Simulation summary

Task: estimate the GGA-PBEsol result for Cu2In4PSbSe4 (space group C222) (same cell size and shape as Cu2In4SbPTe4) (remark: without LO-TO splitting).
Answer: ω_max(Γ) 250 cm^-1

Task: estimate the r²SCAN result for ZnN6 (space group C2) (remark: without LO-TO splitting).
Answer: ω_max(Γ) 2233 cm^-1

Q: What does r²SCAN give for Cd4Mg3S5Se2 (space group R3m) (same cell size and shape as Mg3Zn4S5Se2) (remark: without LO-TO splitting)?
A: The ω_max(Γ) is 463 cm^-1.

Q: What does GGA-PBEsol give for B2 cobalt monosilicide (+1% strain along [001], no Poisson relaxation) (remark: without LO-TO splitting)?
A: The ω_max(Γ) is 278 cm^-1.
Experiment gives unstrained CoSi (P213) a highest zone-centre phonon of 420 cm⁻¹ (single crystal, infrared reflectivity).

Task: estimate the PET-OMat-S+D3(BJ) (machine-learned potential) result for bulk Janus 3R-MoSSe (under 2 GPa pressure) (remark: without LO-TO splitting).
Answer: ω_max(Γ) 438 cm^-1
Measurements on MoSSe (P3m1) find a highest zone-centre phonon of 442 cm⁻¹ (film, 1 layer, 10 K, Raman).

Q: What does GGA-PBEsol give for HfMoTi2 (space group Immm) (remark: without LO-TO splitting)?
A: The ω_max(Γ) is 243 cm^-1.

Q: What does GAM give for As5BGa2In2 (space group I-4m2) (uniaxial strain ∥ [110]: +4.5%) (remark: without LO-TO splitting)?
A: The ω_max(Γ) is 494 cm^-1.

Task: estimate the GGA-PBEsol result for Hg5S2Te4Zn (space group P3m1) (same cell size and shape as Cd5ZnS2Te4) (remark: without LO-TO splitting).
Answer: ω_max(Γ) 298 cm^-1

Task: estimate the GGA-PBEsol result for Ba2Nb2O7 (space group C2/m) (under 4 GPa pressure) (remark: without LO-TO splitting).
Answer: ω_max(Γ) 865 cm^-1

Q: What does GGA-PBEsol give for Au2Br3IRb6 (space group C2) (remark: without LO-TO splitting)?
A: The ω_max(Γ) is 96 cm^-1.

Task: estimate the r²SCAN result for BeCdZn2Se4 (space group Cm) (remark: without LO-TO splitting).
Answer: ω_max(Γ) 487 cm^-1

Q: What does PET-OMat-S (machine-learned potential) give for monoclinic copper germanium sulfide (space group Cc) (+1.5% isotropic strain within the (010) plane) (remark: without LO-TO splitting)?
A: The ω_max(Γ) is 365 cm^-1.

Task: estimate the GGA-PBEsol result for RbNa2CuSe2 (space group I4mm) (remark: without LO-TO splitting).
Answer: ω_max(Γ) 342 cm^-1

Task: estimate the SevenNet-l3i5 (machine-learned potential) result for GaIrSr2 (space group R3m) (remark: without LO-TO splitting).
Answer: ω_max(Γ) 227 cm^-1

Q: What does GGA-PBEsol give for Al2AsSb (space group P-4m2) (+2.4% biaxial strain in the (001) plane) (remark: without LO-TO splitting)?
A: The ω_max(Γ) is 341 cm^-1.

Task: estimate the GGA-PBEsol result for K2ZrF6 (potassium fluorozirconate) (space group P-31m) (remark: without LO-TO splitting).
Answer: ω_max(Γ) 566 cm^-1

Task: estimate the GGA-PBEsol result for Ba2LaO6Ta (space group R-3) (-1% isotropic strain within the (0001) plane) (remark: without LO-TO splitting).
Answer: ω_max(Γ) 785 cm^-1

Q: What does GGA-PBEsol give for BeHgS4Zn2 (space group R3m) (uniaxial strain ∥ [1-100]: +0.75%) (remark: without LO-TO splitting)?
A: The ω_max(Γ) is 590 cm^-1.

Task: estimate the SevenNet-l3i5 (machine-learned potential) result for In2Ni (space group Fm-3m) (-1% isotropic strain within the (001) plane) (remark: without LO-TO splitting).
Answer: ω_max(Γ) 142 cm^-1

Q: What does PET-OMAD-S+D3(BJ) (machine-learned potential) give for ordered MgS0.5Se0.5 (space group R-3m) (remark: without LO-TO splitting)?
A: The ω_max(Γ) is 350 cm^-1.

Q: What does DFT-LDA give for Ag6S2Se (space group I4/mmm) (remark: without LO-TO splitting)?
A: The ω_max(Γ) is 260 cm^-1.

Q: What does r2SCAN+D3(BJ) give for As2Se3 (arsenic selenide) (space group C2/m) (remark: without LO-TO splitting)?
A: The ω_max(Γ) is 252 cm^-1.

Q: What does HSE give for CuSnY2 (space group P4/mmm) (remark: without LO-TO splitting)?
A: The ω_max(Γ) is 195 cm^-1.

Task: estimate the r²SCAN result for Ca4Cl5Sb (space group Immm) (remark: without LO-TO splitting).
Answer: ω_max(Γ) 250 cm^-1

Task: estimate the rev-vdW-DF2 result for S2SeSn3Te3 (space group R3) (remark: doubtful: it relaxed to a cell whose proportions differ from the given one's by over 8%; without LO-TO splitting).
Answer: ω_max(Γ) 220 cm^-1

Task: estimate the SevenNet-l3i5 (machine-learned potential) result for GaLiO4Zn2 (space group I-42m) (remark: without LO-TO splitting).
Answer: ω_max(Γ) 608 cm^-1

Q: What does GGA-PBEsol give for BaI4Li2 (space group C2/m) (remark: without LO-TO splitting)?
A: The ω_max(Γ) is 308 cm^-1.

Task: estimate the GGA-PBEsol result for LaPtGa2Al (space group Imm2) (remark: without LO-TO splitting).
Answer: ω_max(Γ) 327 cm^-1

Task: estimate the r²SCAN result for CuRh2RuTa8 (space group I4/mmm) (same cell size and shape as Zr8CuRuRh2) (remark: without LO-TO splitting).
Answer: ω_max(Γ) 135 cm^-1

Q: What does GGA-PBEsol give for ScLiS2 (space group R-3m) (remark: without LO-TO splitting)?
A: The ω_max(Γ) is 594 cm^-1.

Q: What does r2SCAN+D4 give for BaSrSbF (space group P4/nmm) (on the lattice of BaSrBiF) (remark: without LO-TO splitting)?
A: The ω_max(Γ) is 211 cm^-1.

Task: estimate the GGA-PBEsol result for Al4NiPt (space group Cmmm) (remark: without LO-TO splitting).
Answer: ω_max(Γ) 334 cm^-1